At the PBE level, Na2Au [I4/mcm] shows a volume of 25.8 Å³/atom. When it is measured, the volume is 25.31 Å³/atom (diffraction).
At the a hybrid's calculation of manganese's light (HSE06 ΔSCF on r2SCAN+U's structure, scaled to measurement) level, Y2GaTaO7 [Imma] (ion: Mn4+, site: Ga) shows an energy of Mn⁴⁺'s ²E line of 1.85 eV.
At the BEEF-vdW level, Li11Ir7Pt4Ga22 [C2/m] shows a theoretical band gap of 0.00 eV.
According to r2SCAN+rVV10, the (01-12) surface of delafossite CuGaO2 [R-3m] has a semilocal ionisation energy of 5.10 eV and a semilocal electron affinity of 3.79 eV.
At the DFT code (PBEsol) level, SiO2: α-quartz with 1 Al, 1 N and 1 H added, and 2 O and 1 Si removed, in charge state +2, structure 9a71b4 shows an energy from the start of -1.56 eV.
According to PET-MAD corrected by r2SCAN, by classical dynamics, Cs3MgH5 [I4/mcm] (remark: an upper limit) has a log10 of H's tracer diffusion coefficient (or its upper limit) at 600 K with 2% of its sites empty, in dynamics under a potential corrected by DFT of -5.65 cm²/s and a log ionic conductivity of H (or its upper limit) at 600 K with 2% of its sites empty of -0.87 log₁₀ of S/cm.
At the r2SCAN+rVV10 level, gallium antimonate [Cmmm] shows a theoretical least direct gap of 1.97 eV.
At the r2SCAN level, Cd3Sb4O12F2 [R-3m] shows a magnetic moment of 0.00 μB/atom.
At the LDA level, AcPt2Ge [Cmcm] shows a magnetic moment of 0.00 μB/atom.
According to HSE06, BaIn2O4 [P2/c] has a theoretical band gap of 3.72 eV. As measured, BaIn2O4 (monoclinic, P21/c) has a band gap of 2.8 eV (powder, diffuse reflectance).
At the r2SCAN level, Ti6Sn2C5 [R-3m] shows a density of 5.84 g/cm³, a cohesive energy of 6.39 eV/atom and a states at Fermi level of 0.215 per eV per atom.
At the r2SCAN+rVV10 level, CsLiO2 [Cmme] shows a formation energy of -1.37 eV/atom.
According to r2SCAN+rVV10, RbYSe2 [R-3m] has a formation energy of -2.04 eV/atom.
At the r2SCAN level, BaZn2O3 [Pna21] shows a density of 5.92 g/cm³, an energy above competing phases of 7 meV/atom and a cohesive energy of 4.30 eV/atom.
At the r2SCAN+rVV10 level, the (110) surface of LuPdPb [F-43m] shows a surface energy of 1.32 J/m2.
According to rev-vdW-DF2, Y2NBr2 [P-3m1] (non-spin-polarized) has a volume of 22.2 Å³/atom.
According to VASP (HSE06 single points, Freysoldt), the HfO2 (2 nm)/SiO2 (1.6 nm) stack with isolated Sn impurities in the top HfO2 layer and a dipole shift of +0.3 V has a binding energy of 0.000 eV, a log10 of the threshold drift in mV of -0.678, a log10 of the gate leakage in A/cm² of -4.68 and a log10 of the telegraph noise in µV of 1.90.
According to a fit to the RPA's screening (on r2SCAN's bands), magnesium monoiodide [P-3m1] has an inverse range of the screening of 1.06 Å⁻¹.
At the r2SCAN level, GdIr5 [P6/mmm] shows a volume of 17.3 Å³/atom.
According to PET-MAD (on structures that it relaxed, not DFT), a PdCuZn2(110) slab [Fm-3m] has a barrier to splitting gaseous H2 by a learned potential, which relaxed the structures of 0.40 eV.
At the HSE06 level, Rb2GeCl6 [Fm-3m] shows a theoretical band gap of 3.24 eV.
At the vdW-DF-cx level, LaAlI [P-3m1] shows a magnetic moment of 0.00 μB/atom.
At the r2SCAN level, a Tm3Cu4Ge4(110) slab [Immm] (remark: on (110), nearest to Ge and Tm) shows a barrier to splitting adsorbed NH3 in r2SCAN of 0.98 eV, a transition-state energy for splitting NH3 in r2SCAN of -0.25 eV and an energy of NH3's fragments side by side in r2SCAN of -1.26 eV.
According to r2SCAN, KSrTaO4 [I4mm] has a hole self-trapping energy of 0.84 eV and a depth of the self-trapped hole's level of 2.36 eV.
According to PBE, a CsCaAl5Ge3(001) slab [P4mm] (another termination) has a surface energy of 0.40 J/m2.
According to LDA against the same mixture, Na4BaO3 [R-3] (compare: mixture) has an energy in LDA above the mixture of its competing phases of 50 meV per atom.
At the r2SCAN level, SrNbN2 [R-3m] shows a volume of 13.3 Å³/atom.
According to r2SCAN, BaBr2·H2O [P21/m] has a theoretical band gap of 5.17 eV.
At the PBEsol level, LaPtAgPbSn [P4/nmm] shows a volume of 23.7 Å³/atom.
At the HSE (33% exact exchange) defect energies with mass action level, a crystal of CuGaSe2 grown at anion share 0.62, copper share 1 and a temperature of 880 °C, with beryllium doping of 10^19 per cm³ (remark: in holes, at the solubility limit) shows a log10 of the doping limit per cm³ of 19.86.
According to VASP (PBEsol with hybrid band edges), InP-based alloy (GaP fraction: 25%, dopant: Zn, doping level: 10^19.25/cm³, growth temp.: 725 °C, anion share: 0.7) (remark: in holes, at the solubility limit) has a log10 of the doping limit per cm³ of 18.11.
According to GW (G₀W₀@r2SCAN), olivine-type beryllium aluminate has a theoretical band gap of 9.99 eV. When BeAl2O4 (Pnma) is measured, the band gap is 9.0 eV (single crystal, 300 K, estimate from VUV reflection and luminescence excitation spectra).